DFT results

Compound & Space group & Case & Method & Result & measured \\
\hline
lautite (CuAsS) & - & +1% biaxial strain in the (010) plane & r2SCAN & cell length a 11.45 Å; unit-cell parameter b 3.740 Å; lattice parameter c 5.463 Å; mass density 4.841 g/cc; avg. NN distance r$_{NN}$ 2.279 Å; d$_{min}$(S–first shell) 2.276 Å & CuAsS (Pnma): a = 11.356, b = 3.754, c = 5.453 Å (diffraction, on the paper's own axes); unstrained CuAsS (lautite, Pna21): density 4.818 g/cm³ (calculated from X-ray cell) \\
In$_4$GaP$_2$As$_3$ & R3m, No. 160 & - & PBE & cell length a 4.249 Å; lattice parameter c 52.11 Å; mass density 4.988 g/cc; avg. NN distance r$_{NN}$ 2.561 Å & - \\